Q: What does PBEsol give for Co4Ti3Ni (Im-3m)?
A: The C44 is 108.0 GPa, the maximum spin magnetic moment on a single atom is 0.269 μ_B and the VRH Poisson's ratio is 0.376.

Q: What does PET-OMAD-S (machine-learned potential) give for scheelite-type ScVO4 (I41/a) (-2% biaxial strain in the (110) plane)?
A: The V/N is 10.1 Å³ per atom.
When unstrained ScVO4 (I41/amd) is measured, the volume is 11.79 Å³/atom (296 K, diffraction).